Calculated properties

ScAg2Zn3 in #191 by hybrid DFT (HSE06) => volume per atom 17.4 Å³ per atom
Ni5Al3 in #229 by DFT (PBEsol) => volume per atom 11.3 Å³ per atom
ordered W0.375Mo0.625 in #229 by mBEEF => volume per atom 15.4 Å³ per atom
NaAgHgGeSSe3 in #1 by hybrid DFT (HSE06) => volume per atom 26.8 Å³ per atom
LiKMoSe4 in #82 by DFT (PBEsol) => volume per atom 36.9 Å³ per atom
orthorhombic platinum silicide in #62 by OFR2 => volume per atom 15.0 Å³ per atom; vs experiment: volume = 14.79 Å³/atom (diffraction)
PNO2F6 in #12, under 2 GPa pressure by r2SCAN+rVV10 => volume per atom 10.6 Å³ per atom
Au2CuSn in #160, (10-10) biaxial strain, ε = -0.5% by vdW-DF-cx => volume per atom 18.9 Å³ per atom
rutile-type iridium oxide, uniaxially strained by +3% along [001] by DFT (r2SCAN) => volume per atom 10.7 Å³ per atom; vs experiment: unstrained IrO2 (P42/mnm): volume = 10.68 Å³/atom (diffraction)
Ag2GeTe3 in #44 by PET-OMat-S (machine-learned potential) => volume per atom 32.3 Å³ per atom
GaAl2P3 in #119, under 1 GPa pressure by PET-OMat-S (machine-learned potential) => volume per atom 20.6 Å³ per atom
SnPbAuI7 in #1 by SG4 => volume per atom 37.4 Å³ per atom
ordered Ta0.5Nb0.5Al3 in #123 by PET-OMat-S (machine-learned potential) => volume per atom 16.9 Å³ per atom
L12 PtFe3 by hybrid DFT (HSE06) => volume per atom 13.5 Å³ per atom; vs experiment: volume = 14.49 Å³/atom (diffraction)
rhombohedral barium titanate in #160, under 8 GPa pressure by vdW-DF-cx => volume per atom 12.2 Å³ per atom; vs experiment: BaTiO3 (R3m) at ambient pressure: volume = 12.83 Å³/atom (diffraction)
Sc2GeSe in #12 by PET-OMat-S (machine-learned potential) => volume per atom 21.0 Å³ per atom
HfZrSe2Te2 in P-3m1, -0.5% biaxial strain in the (0001) plane by vdW-DF3-opt1 => volume per atom 26.7 Å³ per atom
ordered Ni2Sn0.5Si0.5O4 in #216, under 8 GPa pressure by DFT (PBEsol) => volume per atom 9.7 Å³ per atom
Ti2ZnN in #12 by r2SCAN+rVV10 => volume per atom 12.8 Å³ per atom
MgScPdZn in #44 by DFT (r2SCAN) => volume per atom 17.2 Å³ per atom
Pb2SSe in C2/m by r2SCAN+rVV10+SOC => volume per atom 27.4 Å³ per atom
Y3AsTe2 in P-3m1, +1.5% biaxial strain in the (0001) plane by DFT-LDA => volume per atom 26.4 Å³ per atom
ordered Ba0.5Sr0.5Au2 in #71 by DFT (PBEsol) => volume per atom 25.9 Å³ per atom
CaCu2SiSe2Te2 in #5 by DFT (r2SCAN) => volume per atom 25.4 Å³ per atom